Within MACE-MPA-0 (machine-learned potential), TaWRu3Co3 (P4mm) is found to have a lowest zone-center optical phonon frequency (negative if imaginary) of 107.1 cm⁻¹. Within PET-OMat-S (machine-learned potential), MnFe (Pm-3m) is found to have a ΔH_f of 0.08 eV atom⁻¹. Within GW (G0W0@PBE), rutile GeO₂ (P4₂/mnm) (-3% (001) biaxial strain, out-of-plane dimension fixed) is found to have a calculated minimum direct band gap of 3.992 eV. In experiments on unstrained GeO2 (rutile, P42/mnm), the band gap is 4.68 eV. Within PBE, PbHg2S2Se (P3m1) (remark: doubtful: the gap is so narrow that the bands may be inverted) is found to have a hole effective mass m_h* harmonically averaged over directions of 0.201 mₑ. Within GW (G0W0@PBE), B₂AsSb (P4̄m2) (biaxial ε_∥ = +2%, (001) plane) is found to have a calculated minimum direct band gap of 1.155 eV. Hg₄S₂SeTe (P3m1) (P3m1 atomic arrangement with 30% mixed pairs) was studied in PBE0, where its calculated bandgap equals 0.20 eV. Within revPBE, YInAlN₃ (P3m1) (with the lattice vectors of ScInAlN₃) is found to have a calculated minimum direct band gap of 1.797 eV. Within PET-OMAD-S (machine-learned potential), SnGe₂N₄ (Imma) is found to have a bulk modulus of 201 GPa. Within LDA, BaSrCoNiO₅ (Pmmm) (at 8 gigapascals) is found to have a V/N of 11.5 Å^3/atom. W5Co (Cmmm) (at 5 GPa) was studied in PBEsol, where its average DOS within approximately ±0.2 eV of the Fermi level equals 0.908 states/eV per atom, its electron spin polarization in an energy window around E_F equals -18.70 % and its largest local magnetic moment (spin contribution) equals 1.184 μ_B. Within PBE, a 2D form of In₃GaSe₃S (biaxially strained in plane by +2.4%) is found to have a hole effective mass m_h* harmonically averaged over directions of 2.683 mₑ. ordered Sn₀.₄Ge₀.₃Si₀.₃ (Imm2) (uniaxially strained by +0.75% along [001]) was studied in GFN1-xTB (tight binding), where its V/N equals 26.8 Å^3/atom. K₃Cl₂Br (P3̄m1) (biaxial ε_∥ = +2%, (0001) plane) was studied in PBE+D3(BJ), where its hole effective mass m_h* harmonically averaged over directions equals 1.323 mₑ, its total energy per atom referenced to zero strain equals 1.697 meV per atom and its avg. in-plane stress (+ = tension) equals 0.536 GPa. Within mBJ, tetragonal Ru₂Ge₃ (+1.5% (001) biaxial strain, out-of-plane dimension fixed) (remark: doubtful: the gap is so narrow that the bands may be inverted) is found to have an electron effective mass m* of 2.04 mₑ. Within r2SCAN, Mn4O3F5 (Imm2) is found to have a largest local magnetic moment (spin contribution) of 4.220 μ_B. Within PBE, Sc₂InAl₂N₅ (R3̄m) is found to have an elastic tensor component C13 of 85.37 GPa, an elastic tensor component C33 of 438.0 GPa, an elastic tensor component C44 of 111.1 GPa, a VRH Poisson's ratio of 0.243, a longitudinal sound velocity v_l (polycrystalline) of 8.513 km/s and an isotropic aggregate V_S of 4.959 km/s. FeTaO2Se2 (P2/m) (+1.5% uniaxial strain along [001]) was studied in PBEsol, where its V/N equals 15.7 Å^3/atom. Within revPBE, CdAl (Fd3̄m) (remark: doubtful) is found to have an average DOS within approximately ±0.2 eV of the Fermi level of 0.375 states/eV per atom. Within rev-vdW-DF2, FeOCl (P2/c) (+1% uniaxial deformation along [100], cell otherwise fixed) is found to have a magnetization M of 0.00 μ_B/atom. Within Tersoff (force field), ordered Si₀.₅Ge₀.₅ (P2₁/m) (biaxial ε_∥ = -2%, (001) plane) (remark: without LO-TO splitting) is found to have a top zone-centre optical mode of 534 cm⁻¹. In experiments on Si0.5Ge0.5 (diamond-type random alloy, Fd-3m), the highest zone-centre phonon is 490 cm⁻¹ (film, 300 K, Raman scattering). MoP (P6₃/mmc) (uniaxially strained by +3% along [11̄00]) was studied in PBE, where its total energy per atom referenced to zero strain equals 10.39 meV per atom and its uniaxial stress σ (positive in tension) equals 7.554 GPa. Within HSE06@PBE, Ta₂O₅ (Pmmn) is found to have a calculated minimum direct band gap of 4.552 eV. Experimentally, Ta2O5 (Amm2) has a band gap of 4.0 eV (powder, diffuse reflectance). HfSSe (Pm) (biaxial ε_∥ = -1.5%, (001) plane) was studied in PBE+D3(BJ), where its V/N equals 22.4 Å^3/atom. AlVO₄ (I4̄m2) (biaxial ε_∥ = +1%, (100) plane) was studied in PBE, where its calculated bandgap equals 0.58 eV.